DFT results

According to GGA-PBEsol, a sheet of BiSb3Te3Se3 has an energy of formation of -0.2 eV/atom.

According to r²SCAN, tetragonal TiRuO4 (P-421m) has a density of states within about 0.4 eV of the Fermi level of 0.472 states/eV per atom.

According to GGA-PBEsol, Co3Fe2Ni (Pmm2) has a net moment of 1.7 μB/atom.

According to GGA-PBE, the O_{N} defect (site 4 of 4) in alpha-silicon nitride (P31c) (site fraction 1/16) (remark: doubtful: it includes the strain energy of another functional's geometry) has a substitution energy of 1.4 eV.

At the HSE level, a two-dimensional structure of AlBN2 shows an electron affinity of 1.6 eV.

According to rev-vdW-DF2, the Fe_{Mo} defect (next to 6 Se) in trigonal WMoSe3Te (P3m1) (site fraction 1/6) has a lattice constant a of 3.362 Å, a lattice constant c of 26.48 Å, a mean distance from the doped site to its 6 nearest neighbours of 2.451 Å and a change in volume per atom of -0.371 %.

According to SCAN, monoclinic Si5C3SnGe (Cm) has a density of states within about 0.4 eV of the Fermi level of 0.133 states/eV per atom.

According to revPBE+D3, a two-dimensional structure of orthorhombic ordered Sb2S1.5Se1.5 (Pmc21) (number of layers: 2) has a calculated band gap of 0.9 eV. In the lab, Sb2S1.5Se1.5 (alloy, Pnma) shows a band gap of 1.33 eV (nanostructure, optical absorption).

At the DFT-LDA level, trigonal ordered ZnS0.75Se0.25 (P3m1) shows a lattice constant a of 3.793 Å and a lattice constant c of 12.47 Å.

At the HSE level, rhombohedral CdHgSTe (R3m) shows a calculated gap between filled and empty levels of 0.177 eV.

At the PET-MAD-S 1.6 (machine-learned potential) level, the Zr_{Hf} defect in cubic Hf3NbN4 (Pm-3m) (site fraction 1/12) shows a substitution energy of -0.1 eV.

According to PBE+D3(BJ), rhombohedral cadmium chloride (R-3m) has a mean electron mass of 0.38 m_e.

According to GGA-PBEsol, the T′-phase lanthanum cuprate (100) surface (4.0 Å thick film) has a work function of 4.5 eV.

At the GGA-PBEsol level, monoclinic Cs3RbBa4I12 (Pm) shows a mean distance from Cs to its 8 nearest neighbours of 3.907 Å and a mean distance from Rb to its 8 nearest neighbours of 3.822 Å.

According to r²SCAN, rhombohedral PbCdSSe (R3m) has a volume of 25 Å³/atom.

At the PET-OMat-S (machine-learned potential) level, the (100) surface of TaNO (C2/m) (18.6 Å film) shows a surface energy of 1.0 J/m2.